Mg5In2Sn2 (C2/m) was studied in PET-MAD-S 1.6 (machine-learned potential), where its average volume per atom equals 23.9 Å³/atom. TiPt2Al (P4/mmm) was studied in EAM (force field) (remark: doubtful: it relaxed to a cell whose proportions differ from the given one's by over 8%), where its average volume per atom equals 15.6 Å³/atom. TiNbAl (P6_3/mmc) was studied in SCAN+rVV10, where its average volume per atom equals 16.6 Å³/atom. Within GGA-PBEsol, Sr2IrPtSn4 (Amm2) is found to have an average volume per atom of 24.0 Å³/atom. Within r²SCAN+SOC, Ba2PdSn6 (P-3m1) is found to have an average volume per atom of 29.2 Å³/atom. MgPt2Ga2 (Pmmn) was studied in PET-MAD-S 1.6 (machine-learned potential), where its average volume per atom equals 16.8 Å³/atom. Within r²SCAN, 9R-BaRuO3 (R-3m) is found to have an average volume per atom of 13.7 Å³/atom. When it is measured, the volume is 13.78 Å³/atom (diffraction). Ba2Au2Sn (Immm) was studied in PET-OMat-S (machine-learned potential), where its average volume per atom equals 31.4 Å³/atom. Within r²SCAN, Au2Ag3 (C2/m) is found to have an average volume per atom of 17.4 Å³/atom. Within GGA-PBEsol, Y2ScIn3Se6 (C2/m) is found to have an average volume per atom of 26.2 Å³/atom. ZnAlNO (Pca2_1) was studied in r²SCAN+D3(BJ)-ATM, where its average volume per atom equals 10.9 Å³/atom. Within MACE-MPA-0 (machine-learned potential), Lu2Ge2O7 (C2/m) is found to have an average volume per atom of 13.7 Å³/atom. In the lab, Lu2Ge2O7 (P41212) shows a volume of 12.43 Å³/atom (diffraction). BaNiZnGe2 (F222) was studied in GAM, where its average volume per atom equals 21.4 Å³/atom. Within r²SCAN, IrNi5PtAg (I2_12_12_1) (remark: doubtful) is found to have an average volume per atom of 12.6 Å³/atom. Mn3CoIr2Si6 (C2/m) was studied in r²SCAN, where its average volume per atom equals 11.4 Å³/atom. Within GGA-PBEsol, BaInAs (Pnma) is found to have an average volume per atom of 31.0 Å³/atom.